1. NiPaTe (P4/nmm): DFT (r2SCAN) density 9.37 g/cm³, energy above competing phases 206 meV/atom, cohesive energy 4.96 eV/atom, states at Fermi level 0.47 per eV per atom
2. B2AsP (I-42d), start: r²SCAN: G₀W₀@r2SCAN least direct gap by G0W0 from r2SCAN 2.22 eV, excess of the least direct gap over the band gap by G0W0 from r2SCAN 0.19 eV
3. vacancy-ordered double perovskite potassium hexachloropalladate: vdW-DF-cx volume 25.3 Å³/atom; vs observed: volume = 24.86 Å³/atom (diffraction)
4. YAuPb(100) surface (F-43m): DFT (r2SCAN) surface energy 1.08 J/m2
5. LiDyO2 (Pnma): DFT (r2SCAN) energy of formation -3.20 eV/atom
6. LiBC (lithium borocarbide) (P6_3/mmc), (0001) surface plane, same orientation, cut at a different position: r2SCAN+rVV10 (remark: may be polar) surface energy 2.25 J/m2
7. Hg5P2Cl4 (P21): r2SCAN+rVV10 net moment 0.00 μB/atom
8. PbMgF6(01-12) surface (R-3): DFT (r2SCAN) adsorption energy of CO by the try's functional -0.51 eV